{"formula": "Al2BAs3", "sg": "P3m1", "case": "neutral Al vacancy (site 1 of 2), 24-atom cell, from the pure elements", "xc": "DFT-r2SCAN", "remark": "doubtful: it includes the strain energy of another functional's geometry", "E_form [eV]": 3.25}
{"formula": "InScAlN3", "sg": "P3m1", "case": "Zn substituting for Al, 1 in 4", "xc": "DFT-PBEsol", "remark": "doubtful", "net spin magnetisation per cell [Bohr magnetons]": 0.012, "maximum spin magnetic moment on a single atom [Bohr magnetons]": 0.002}
{"formula": "PbBiFeZrO6", "sg": "Imm2", "xc": "DFT-PBEsol", "maximum spin magnetic moment on a single atom [Bohr magnetons]": 3.898}
{"formula": "W₂MoC₃", "sg": "No. 8", "xc": "DFT-PBEsol", "electronic density of states near the Fermi level (within about 0.4 eV) [states/eV per atom]": 0.178}
{"formula": "RbSO2F", "sg": "P21/m", "case": "(001) surface, 20.4 Å film", "xc": "DFT-PBEsol", "IP [eV]": 6.29}
{"formula": "W(110) slab", "case": "13.4 Å film", "xc": "DFT-PBEsol", "specific surface energy [J/m²]": 3.54, "lab value": "W (Im-3m): mean surface energy = 2.8 J/m² (solid-vapor surface)"}
{"formula": "Sb₂SeTe₂", "sg": "No. 160", "case": "two-dimensional (2D) nanosheet, 3 layers", "xc": "DFT-HSE06", "theoretical minimum vertical band gap [eV]": 0.246, "lab value": "bulk Sb2SeTe2 (alloy, R-3m): band gap = 0.38 eV (4.2 K, infrared transmission)"}
{"formula": "orthorhombic GeS", "sg": "Pnma", "xc": "GW (G₀W₀@PBE)", "theoretical energy gap [eV]": 1.40, "lab value": "band gap = 1.6 eV"}